Computed values

formula & symmetry & case & theory & computed lowest direct bandgap [eV] & experimental value \\
\hline
zinc-blende ZnS & F-43m & +1% biaxial strain in the (001) plane & HSE06@PBE & 3.301 & ZnS (sphalerite, F-43m): band gap 3.8 eV (p-type) \\
alpha-CsCl & Pm-3m & - & PBEsol0 & 7.275 & band gap 8.3 eV (CsCl type, mostly low-temperature values) \\
AlAs & - & -2.4% biaxial strain in the (110) plane & PBE+D4 & 2.058 & unstrained AlAs (F-43m): smallest direct gap 3.0 eV (300 K) \\
c-BP & - & at 3 GPa & GW (G0W0 from PBE) & 4.304 & BP (F-43m): smallest direct gap 4.25 eV (film, photo- and electroreflectance) \\